DFT results

9R Li (0001) surface [R3̄m], d_slab = 7.4 Å by HSE06 (remark: doubtful) -> work function Φ 3.26 eV; vs expt.: Li (Im-3m): work function = 2.9 eV
orthorhombic ordered In₀.₂Ga₀.₂Al₀.₆Sb [Imm2], neutral antisite In on the Al sublattice (In_Al) (site 3 of 3), supercell of 50 atoms by HSEsol -> calculated widest DOS gap near the Fermi level E_F 1.204 eV, calculated energy of the lowest unoccupied state relative to the highest occupied state 1.204 eV
Co3Cu4Al7 [P4/mmm] by PBEsol -> lattice constant a 2.903 Å, c-axis lattice parameter 20.22 Å
monoclinic ordered LuTe₀.₅Se₀.₂₅S₀.₂₅ [P2/m] by HSEsol -> cell volume per atom 23.3 A^3/atom
TaRu3Co2Al4 [Amm2], neutral Co vacancy (next to 8 Al, 4 Co and 2 Ru), 40-atom cell by PBEsol -> average displacement of first-nearest-neighbor atoms away from the defect site 0.007 Å, maximum change in position of a host atom 0.060 Å
spinel Al₂CdO₄ [Fd3̄m] by PBEsol -> G_Hill 69.49 GPa, modulus of elasticity (Hill average) 185.6 GPa, C11 241.1 GPa, C12 160.7 GPa, C44 100.3 GPa, Hill-averaged Poisson ratio 0.335
rhombohedral Hf₃S₃Se₂Te [R3] by r2SCAN+D3(BJ) -> harmonic average of the effective mass of holes over crystal directions 0.289 m0
AgCu5Zn4 [P4/mmm] by HSE12s -> calculated bandgap 0.00 eV